DFT results

Calculations on Al2 Cs4 O6 [C2, monoclinic] with r²SCAN0, of the electrons alone, at long wavelengths yield a birefringence of 0.035 and an index of refraction (n) of 1.634.
Measurements on F4 Ho1 Na1 (hexagonal, P-6) find a refractive index of 1.486 (in the basal plane). Calculations on F4 Ho1 Na1 [I4<sub>1</sub>/a, tetragonal] with r²SCAN0, of the electrons alone, at long wavelengths yield a birefringence of 0.019 and an index of refraction (n) of 1.440.
Experiment gives Sc2Si2O7 (C2/m) a refractive index of 1.803 (at 589 nm, greatest principal value). Calculations on pyrochlore Sc<sub>2</sub>Si<sub>2</sub>O<sub>7</sub> with r²SCAN0, of the electrons alone, at long wavelengths yield a birefringence of 0.000 and an index of refraction (n) of 1.922.
In the lab, PbZr0.5Ti0.5O3 (alloy, P4mm) shows a refractive index of 2.54 (film, ellipsometry at 633 nm). With HSE06, of the electrons alone, at long wavelengths, we obtain for O6 Pb2 Ti1 Zr1 [P4mm, tetragonal] a birefringence of 0.046 and an index of refraction (n) of 2.306.